[LAK] rock-salt MgTe, biaxial ε∥ = +1.5%, (111) plane: volume = 27.7 Å³/atom; vs expt.: unstrained MgTe (P63mc): volume = 33.00 Å³/atom (diffraction)
[DFT-PBEsol] Ir2Ag3 (R-3m): volume = 15.4 Å³/atom
[DFT (r2SCAN)] calcite (CaCO3), at 8 GPa: volume = 11.3 Å³/atom; vs expt.: CaCO3 (R-3c) at ambient pressure: volume = 12.20 Å³/atom (diffraction)
[HISS] rhombohedral In4BP2Sb3 (R3m): volume = 27.2 Å³/atom
[DFT (LDA)] tetragonal In5PAs4 (I-4m2), biaxial ε∥ = +2.4%, (001) plane: volume = 27.6 Å³/atom
[DFT-PBEsol] monoclinic V10AgAu (C2/m): volume = 13.6 Å³/atom
[GFN1-xTB (tight binding)] orthorhombic Ga5AlN6 (Pmm2): volume = 12.8 Å³/atom
[DFT-PBEsol] rhombohedral MgSnCu3Ag (R3m): volume = 15.3 Å³/atom